| Formula | Space group | System | lab value | Method | Calculated minimum direct band gap [eV] |
|---|---|---|---|---|---|
| In4SeS3 | Pm | - | - | LDA | 1.253 |
| HfSi2O6 | C2 | - | - | HSE06@PBE | 6.976 |
| CsCu2I3 | Cmcm | (010)-plane biaxial strain: +2.25% | - | PBE | 2.082 |
| BN | P-6m2 | - | BN (hexagonal (h-BN), P63/mmc): smallest direct gap 6.4 eV (film, 300 K, photocurrent spectroscopy) | GW (G0W0 from PBE) | 6.104 |
| GeSiN2O | Cm | (001)-plane biaxial strain: +3% | - | PBE | 2.954 |
| GaAl3O6 | R3 | (0001)-plane biaxial strain: +0.8% | GaAl3O6 (alloy, R-3c): band gap 7.88 eV (film, XPS energy-loss onset) | PBE | 4.410 |
| LiNaClBr | R3m | +1.5% biaxial strain in the (0001) plane | - | LDA (VWN) | 4.146 |
| Tl2TeCl6 | Fm-3m | [001] axis strained uniaxially by -1% | - | PBE | 2.431 |